GGA-PBEsol run on SnGeSi2O8 [Pm], +1.6% uniaxial strain along [001] finished: hole mass (harmonic mean over directions) = 1.466 m_e, energy relative to the unstrained cell = 1.520 meV/atom, uniaxial stress, positive in tension = 3.445 GPa
TPSS run on CoPdPAs [Pmm2] (remark: doubtful: it includes the strain energy of another functional's geometry) finished: formation energy = -0.24 eV/atom
GGA-PBEsol run on tetragonal lead titanium oxide [P4mm], P = 4 GPa finished: theoretical band gap = 1.57 eV
GGA-PBEsol run on Li₂ZrN₂ (lithium zirconium nitride) [P3̄m1], ε = +3% along [112̄0], all other strain components zero finished: lowest optical phonon at the zone centre (negative if imaginary) = 173.9 cm⁻¹, mean electronic relative permittivity = 7.713
HSE run on BiAlS₃ [R3c], P = 1 GPa finished: theoretical smallest direct gap = 2.557 eV
PET-OMat-S (machine-learned potential) run on rock-salt zirconium mononitride [Fm3̄m], uniaxial strain ∥ [111]: +2% finished: volume = 12.2 Å³/atom; vs measured: unstrained ZrN (Fm-3m): volume 11.99 Å³/atom (diffraction)
PET-OMat-S (machine-learned potential) run on YGa₂AlN₄ [P4̄2m] finished: shear modulus (Hill average) = 58.55 GPa, Young's modulus (Hill average) = 155.0 GPa, elastic constant C11 = 207.3 GPa, elastic constant C12 = 119.6 GPa, elastic constant C13 = 115.8 GPa, elastic constant C33 = 202.7 GPa
GGA-PBEsol run on cubic cesium tin tribromide, +2.4% (001) biaxial strain (remark: doubtful) finished: energy relative to the unstrained cell = 7.157 meV/atom
r²SCAN run on AgNiP [Pnma] (remark: doubtful: it includes the strain energy of another functional's geometry) finished: formation energy = -0.13 eV/atom
PET-OMAD-S (machine-learned potential) run on Ga₄NPAs₂ [I4̄] finished: volume = 18.6 Å³/atom
GGA-PBE run on Sb₂GaAlN₄ [P3m1] finished: density of states within about 0.4 eV of the Fermi level = 0.217 states/eV per atom
revPBE run on MgCdZn₄O₆ [P2/m], +1.6% (001) biaxial strain finished: theoretical band gap = 0.68 eV
GGA-PBE run on In₂GaAlO₆ [R3], +0.8% (0001) biaxial strain finished: strain normal to the (0001) plane = -0.641 %
GGA-PBEsol run on TlLiI₂ [P4/mmm] finished: volume = 31.6 Å³/atom
MACE-MPA-0+D3(BJ) (machine-learned potential) run on MgSnO₂ [P4mm], P = 2 GPa finished: volume = 16.3 Å³/atom
GGA-PBE run on Sc₄In₃N₇ [R3̄m], +1% (0001) biaxial strain finished: energy relative to the unstrained cell = 2.964 meV/atom, mean in-plane stress, positive in tension = 4.094 GPa
DFT-LDA run on In₃PAs₂ [C2], C2 atomic arrangement with 56% mixed pairs finished: theoretical band gap = 0.00 eV; vs measured: In3PAs2 (alloy, F-43m): band gap 0.7 eV (0 K, transmission edge and photoluminescence)
GGA-PBEsol run on La₃Ta₂N₃O₄ [I4̄m2] finished: volume = 13.9 Å³/atom
GGA-PBE run on Pb₃Ti₂SnO₉ [Pm], uniaxial strain ∥ [010]: -0.8% finished: volume = 14.6 Å³/atom
r²SCAN run on Ag₃CuNi₂Sn₂ [Amm2] (remark: doubtful) finished: density of states within about 0.2 eV of the Fermi level = 0.422 states/eV per atom
GW (G₀W₀@PBE) run on CuSbPCl [P3m1], -2.25% (0001) biaxial strain finished: theoretical band gap = 0.53 eV
GGA-PBE run on NaBaTiBiO6 [F-43m], +1% uniaxial strain along [001] finished: energy relative to the unstrained cell = 0.871 meV/atom, uniaxial stress, positive in tension = 2.177 GPa
GGA-PBEsol run on HfZrCN [P4/mmm] finished: lowest optical phonon at the zone centre (negative if imaginary) = 189.5 cm⁻¹
MACE-MPA-0+D3(BJ) (machine-learned potential) run on Sc₂InAl₂N₅ [I4/mmm] finished: shear modulus (Hill average) = 138.9 GPa, Young's modulus (Hill average) = 342.6 GPa, elastic constant C11 = 424.3 GPa, elastic constant C12 = 89.57 GPa, elastic constant C13 = 126.6 GPa, elastic constant C33 = 390.4 GPa
optB88-vdW run on Co₂AgAl [P6̄m2] (remark: doubtful: it includes the strain energy of another functional's geometry) finished: formation energy = 0.11 eV/atom
DFT-LDA run on AuAlTe₂ [P3̄m1] finished: formation energy = -0.12 eV/atom
DFT-LDA run on ZrIrSi₂ [Pmc2₁] finished: formation energy = -0.63 eV/atom
SCAN run on PbSnBr₄, 2D slab finished: theoretical band gap = 2.52 eV
HSE06@PBE run on Ge₃Sn₃N₈ [P6̄], -1.2% (0001) biaxial strain finished: theoretical smallest direct gap = 1.872 eV
r2SCAN+rVV10 run on Mo₄FeCoB₄ [P4/m], +1% (110) biaxial strain finished: net magnetic moment = 0.35 μB/atom
LAK run on TaVO4 [P21/c] finished: theoretical band gap = 0.45 eV
rev-vdW-DF2 run on Sc₂Ge₂Te₅ [P3̄m1], -0.75% (0001) biaxial strain finished: volume = 28.3 Å³/atom